First-principles data

LiBiOSe [P4/nmm], -1.5% biaxial strain in the (001) plane by PBEsol => volume 17.1 Å³/atom
Pb2IrO3 [Immm] by vdW-DF-cx => volume 15.5 Å³/atom
V2NbSi2 [P4/mbm] by HSE06 => volume 13.8 Å³/atom
Sr3Ag2Cd2P4 [P-3m1] by PET-OMat-S (machine-learned potential) => volume 24.1 Å³/atom
Cs4Na4Po3Te [I4mm] by r2SCAN => volume 42.7 Å³/atom
Y2AsN [P4/mmm], at 5 GPa by HSE06 => volume 19.0 Å³/atom
AgIn4AlSe8 [P-42m] by HSE06 => volume 28.8 Å³/atom
BaPdO3 [P63mc] by LDA => volume 14.4 Å³/atom
PtS [P42/m], +0.75% biaxial strain in the (001) plane by r2SCAN => volume 17.4 Å³/atom; vs experimental value: unstrained PtS (P42/mmc): volume = 18.36 Å³/atom (diffraction)
ordered Sn0.2Si0.8C [Imm2] by GFN1-xTB (tight binding) => volume 11.6 Å³/atom
YScV2O8 [I-4] by LDA+U => volume 10.7 Å³/atom
BaPb3Se4 [Cmmm] by PBEsol => volume 30.1 Å³/atom
Sr6Bi3IBr2 [C2/m], +1.5% biaxial strain in the (001) plane by optB88-vdW => volume 40.2 Å³/atom
PbGe5Si2 [Pmm2] by PET-OMAD-S (machine-learned potential) => volume 23.9 Å³/atom
La2Ir2Ni [Immm], +3% biaxial strain in the (001) plane by r2SCAN+rVV10 => volume 21.4 Å³/atom
ordered Hg0.5Zn0.5Se0.5S0.5 [Cc], -1.2% uniaxial strain along [010] by Stillinger-Weber (force field) => volume 23.8 Å³/atom
MoPtGe [P2_1/m] by r2SCAN => volume 15.4 Å³/atom
Sc3CoIn2 [P4/mmm] by LDA => volume 18.5 Å³/atom
Sr2SiS4 [P2_1/m] by PBEsol => volume 23.7 Å³/atom
TaAu3 [P-6m2] by MS2 => volume 17.2 Å³/atom
PtPdSi [F-43m] by MS-PBEl => volume 15.2 Å³/atom
Ag2MnPbS4 [I-42m] by r2SCAN => volume 24.1 Å³/atom
In2GaBSb2P2 [Pmm2] by PBEsol => volume 23.9 Å³/atom
In5NP2As2 [R3m], at 3 GPa by r2SCAN+D3(BJ)-ATM => volume 23.5 Å³/atom